DFT results

Formula & Symmetry & System & experiment & Theory & Mean atomic volume [A^3/atom] \\
\hline
PtCu$_{6}$ & R$\bar{3}$m & at a pressure of 5 GPa & - & WC & 11.8 \\
KLaTi$_{2}$O$_{6}$ & Pmm2 & uniaxial strain ∥ [001]: -2.4% & - & PET-OMAD-S (machine-learned potential) & 11.8 \\
ordered ZnSe$_{0.4}$Te$_{0.6}$ & R3m & (10$\bar{1}$0) in-plane biaxial strain of +1% & - & Stillinger-Weber (force field) & 26.4 \\
Ga$_{5}$AlN$_{5}$P & Cm & uniaxial strain ∥ [010]: +0.5% & - & PET-OMat-S (machine-learned potential) & 12.9 \\
CoAuNi$_{2}$Si$_{4}$ & Pm & (001) in-plane biaxial strain of -1% & - & PET-OMAD-S (machine-learned potential) & 12.7 \\
sodium yttrium bromide (Na$_{3}$YBr$_{6}$) & Fm$\bar{3}$m & at a pressure of 6 GPa & - & PET-MAD-S 1.6 (machine-learned potential) & 28.5 \\
InVSe4 & P21/c & -0.5% uniaxial strain along [010] & - & MACE-MPA-0 (machine-learned potential) & 22.3 \\
WSiC$_{2}$ & Pm & - & - & DFT-PBE & 11.8 \\
manganese nickel nitride (Mn$_{3}$NiN) & P4/mmm & - & Mn3NiN (Pm-3m): volume 11.74 Å³/atom (diffraction) & DFT-PBEsol & 10.2 \\
NiFe & P4mm & -0.5% biaxial strain in the (001) plane & unstrained NiFe (P4/mmm): volume 11.49 Å³/atom (diffraction) & EAM (force field) & 10.5 \\
TaNbCN & P3m1 & - & - & DFT-PBE & 11.2 \\
Cd$_{4}$Hg$_{2}$STe$_{5}$ & P3m1 & uniaxial strain ∥ [0001]: +1% & - & DFT-PBE & 34.9 \\
Ca$_{2}$InCoO$_{5}$ & Cc & - & - & PBE+U & 13.2 \\
FePtNi$_{3}$ & I4mm & - & - & EAM (force field) & 11.6 \\
Ge8Si7C & Cm & - & - & MS2 & 19.9 \\
FeNiO$_{2}$ & P4/mmm & (001) in-plane biaxial strain of -2.25% & - & DFT-PBEsol & 9.1 \\